DFT results

GGA-PBEsol gives EuZn (Pnma) a net magnetization of 3.6 μ_B/atom.
GGA-PBEsol gives Mn<sub>3</sub>FeZn<sub>2</sub>Al<sub>2</sub> (Fmmm) a net magnetization of 1.2 μ_B/atom.
GGA-PBEsol predicts that VMnGaC (P-3m1) has a net magnetization of 0.6 μ_B/atom.
BEEF-vdW predicts that Ir<sub>7</sub>Ni<sub>3</sub> (C2/m) (+2.25% equibiaxial strain in (001), other strain components zero) (remark: doubtful) has a net magnetization of 0.3 μ_B/atom.
HSE predicts that CoPt<sub>3</sub> (Cmmm) has a net magnetization of 0.8 μ_B/atom. As measured, Co0.25Pt0.75 (Pm-3m) has a saturation moment per atom of 0.7 μB.
LDA+U predicts that MgNiGaO<sub>4</sub> (Imma) has a net magnetization of 0.1 μ_B/atom.
rev-vdW-DF2 gives CrSCl (Pmmn) (+1% (001) biaxial strain) a net magnetization of 1.0 μ_B/atom.
GGA-PBEsol predicts that FeRu<sub>2</sub>Co<sub>2</sub>Pt<sub>4</sub> (Cm) has a net magnetization of 0.7 μ_B/atom.
TM gives Mn4Fe2GeSi (P-4m2) (-3.6% biaxial strain in the (001) plane, other dimensions held) a net magnetization of 0.5 μ_B/atom.
LDA gives CrPt<sub>6</sub>Cu (I4/mmm) a net magnetization of 0.3 μ_B/atom.
HSE gives KRhF6 (R-3) (-1% biaxial strain in the (10-10) plane) a net magnetization of 0.2 μ_B/atom.
LDA+U gives CrAsSe (Pca2<sub>1</sub>) (90° magnetic spiral) a net magnetization of 0.0 μ_B/atom.